First-principles data

CuInHfO4 in Pmc2_1, Zr_Hf defect, 1-in-4 replacement by WC => density of states within about 0.4 eV of the Fermi level 0.202 states/eV per atom
Ti6CoSb2 in P-62m, V_Sb× defect, supercell size: 27 atoms by r2SCAN meta-GGA => mean outward shift of the defect site's first shell of neighbours -0.025 Å, largest shift of a host atom 0.117 Å
Rb2MgCl2I2 in I4/mmm, (1 0 0) surface plane, thickness t = 10.2 Å by HISS+SOC => ionization energy 6.23 eV
Hg3S2F2 in I2_13, O_F defect, 12.5% O doping by PBEsol+D3 => net spin moment of the cell 1 μB, largest spin moment on one atom 0.510 μB
La2Rh4AlGe3 in P-4m2, neutral Rh vacancy (site 3 of 3), 30-atom cell, from the pure elements by r2SCAN meta-GGA => formation energy 1.73 eV
SiP in P-3m1, neutral Si vacancy, 36-atom cell, P-rich by PET-OMat-S+D3(BJ) (machine-learned potential) => formation energy 1.60 eV
Sc3Zr2Co2 in C2/m, (001) surface, 22.3 Å film by HSE06 hybrid DFT => calculated band gap 0.00 eV
Ta3B2, film with its surfaces parallel to the (101) planes, roughly 9 Å in thickness, outermost Ta sites occupied by Nb by HISS => calculated band gap 0.00 eV
BaDy2NiO5 in Immm by MACE-MPA-0 (machine-learned potential) => volume 14.0 Å³ per atom; vs experimental value: volume 13.75 Å³/atom (diffraction)
Pd5BiSe in P4/mmm by DFT (PBEsol) => density of states within about 0.4 eV of the Fermi level 0.613 states/eV per atom
Mg2Zn3S3O2 in P1 by r2SCAN+D3(BJ)-ATM (remark: doubtful) => hole mass (harmonic mean over directions) 0.738 m_e
Ca2MgAg3 in P-3m1, (10-10) surface, 4.3 Å film by DFT (PBEsol) => surface energy 0.81 J/m²